{"compound": "La2CoTiO6", "space_group": "#225", "method": "GGA-PBE", "remark": "not the ground state", "net magnetic moment μ [Bohr magnetons per atom]": 0.30}
{"compound": "Ta6V3Fe3B2", "space_group": "Imm2", "method": "GGA-PBE", "net magnetic moment μ [Bohr magnetons per atom]": 0.06}
{"compound": "TaCrMoC3", "space_group": "#156", "method": "GGA-PBEsol", "net magnetic moment μ [Bohr magnetons per atom]": 0.26}
{"compound": "ordered Nb4CrSn1.5Si1.5", "space_group": "#42", "method": "GGA-PBE", "net magnetic moment μ [Bohr magnetons per atom]": 0.00}
{"compound": "Fe2Co5", "space_group": "I4/mmm", "system": "-1.5% biaxial strain in the (001) plane", "method": "DFT-LDA", "remark": "doubtful", "net magnetic moment μ [Bohr magnetons per atom]": 0.27}
{"compound": "Co4Ni3Cu", "space_group": "Pmmm", "system": "+3% uniaxial strain along [010]", "method": "GGA-PBEsol", "net magnetic moment μ [Bohr magnetons per atom]": 1.07}
{"compound": "MnRu2CoGe2", "space_group": "#156", "method": "DFT-LDA", "net magnetic moment μ [Bohr magnetons per atom]": 0.67}
{"compound": "Co", "space_group": "Fm-3m", "experimental value": "saturation moment per atom 1.7 μB (fcc, bulk phase value)", "method": "DFT-LDA", "net magnetic moment μ [Bohr magnetons per atom]": 1.57}
{"compound": "MnPt2Ni9", "space_group": "#164", "method": "GGA-PBEsol", "net magnetic moment μ [Bohr magnetons per atom]": 0.77}
{"compound": "Heusler Co2MnSi", "system": "in the Co2MnGa lattice", "experimental value": "unstrained Co2MnSi (Fm-3m): saturation moment per atom 1.24 μB (bulk)", "method": "GGA-PBEsol", "net magnetic moment μ [Bohr magnetons per atom]": 1.25}
{"compound": "CaCrO3", "space_group": "#62", "method": "PBE+U", "net magnetic moment μ [Bohr magnetons per atom]": 0.40}
{"compound": "fluorite PrO2", "space_group": "Fm-3m", "system": "at 8 GPa", "method": "PBEsol+U", "net magnetic moment μ [Bohr magnetons per atom]": 0.33}
{"compound": "Hf4CrN5", "space_group": "#87", "system": "(001) plane strained biaxially by -3%, remaining dimensions unchanged", "method": "GGA-PBE", "net magnetic moment μ [Bohr magnetons per atom]": 0.22}
{"compound": "LiCr3O8", "space_group": "#58", "system": "-1% uniaxial strain parallel to [001]", "method": "r2SCAN0", "remark": "not the ground state", "net magnetic moment μ [Bohr magnetons per atom]": 0.25}
{"compound": "Sr3Mn2O5F2", "space_group": "I4/mmm", "method": "r2SCAN meta-GGA", "net magnetic moment μ [Bohr magnetons per atom]": 0.00}
{"compound": "PbVO3", "space_group": "#99", "method": "HSE06 hybrid DFT", "net magnetic moment μ [Bohr magnetons per atom]": 0.20}
{"compound": "monoclinic nickel tungsten oxide", "system": "-3.6% uniaxial strain parallel to [001]", "method": "r2SCAN meta-GGA", "net magnetic moment μ [Bohr magnetons per atom]": 0.33}
{"compound": "szomolnokite (H2FeSO5)", "space_group": "#15", "system": "shear strain of +2.25% between the [100] and [010] directions", "method": "GGA-PBEsol", "remark": "not the ground state", "net magnetic moment μ [Bohr magnetons per atom]": 0.44}
{"compound": "Hf3VCN3", "space_group": "#38", "system": "shear strain of +3% between the [010] and [001] directions", "method": "LAK", "net magnetic moment μ [Bohr magnetons per atom]": 0.25}
{"compound": "MnSnO4", "space_group": "#65", "method": "LDA+U", "net magnetic moment μ [Bohr magnetons per atom]": 0.50}
{"compound": "Fe6InO8", "space_group": "#225", "method": "r2SCAN meta-GGA", "net magnetic moment μ [Bohr magnetons per atom]": 1.53}
{"compound": "Gd2CoGa4Al4", "space_group": "P4/mmm", "method": "GGA-PBE", "net magnetic moment μ [Bohr magnetons per atom]": 1.25}
{"compound": "CrMnO4", "space_group": "#65", "experimental value": "Mn0.5Cr0.5O2 (alloy, orthorhombically distorted rutile, CaCl2 type, Pnnm): saturation moment per atom 0.107 μB", "method": "GGA-PBE", "net magnetic moment μ [Bohr magnetons per atom]": 0.16}
{"compound": "TiVTe4", "system": "free-standing 2D crystal", "method": "DFT-LDA", "net magnetic moment μ [Bohr magnetons per atom]": 0.20}
{"compound": "La2FeAlO6", "space_group": "P4/mmm", "method": "DFT-LDA", "net magnetic moment μ [Bohr magnetons per atom]": 0.37}
{"compound": "Mn2IrCo", "space_group": "C2/m", "system": "at 7.5 GPa", "method": "GGA-PBEsol", "remark": "not the ground state", "net magnetic moment μ [Bohr magnetons per atom]": 0.18}
{"compound": "CoNi4Cu5", "space_group": "P-6m2", "system": "-1.5% biaxial strain in the (0001) plane", "method": "AM05", "net magnetic moment μ [Bohr magnetons per atom]": 0.16}
{"compound": "CuGaCr2Se6", "space_group": "#146", "system": "+1% uniaxial strain parallel to [0001]", "method": "GGA-PBEsol", "net magnetic moment μ [Bohr magnetons per atom]": 0.43}
{"compound": "K3Co2Cl7", "space_group": "#139", "method": "GGA-PBE", "net magnetic moment μ [Bohr magnetons per atom]": 0.49}
{"compound": "FeGaO2I2", "system": "sheet", "method": "HSE06 hybrid DFT", "net magnetic moment μ [Bohr magnetons per atom]": 0.00}
{"compound": "Cr3AgO6", "space_group": "C2/m", "method": "PBE+U", "net magnetic moment μ [Bohr magnetons per atom]": 0.70}
{"compound": "Heusler FeCo2Ge", "space_group": "Fm-3m", "system": "at 5 GPa", "experimental value": "FeCo2Ge (full-Heusler, Fm-3m) at ambient pressure: saturation moment per atom 1.385 μB", "method": "DFT-LDA", "net magnetic moment μ [Bohr magnetons per atom]": 1.31}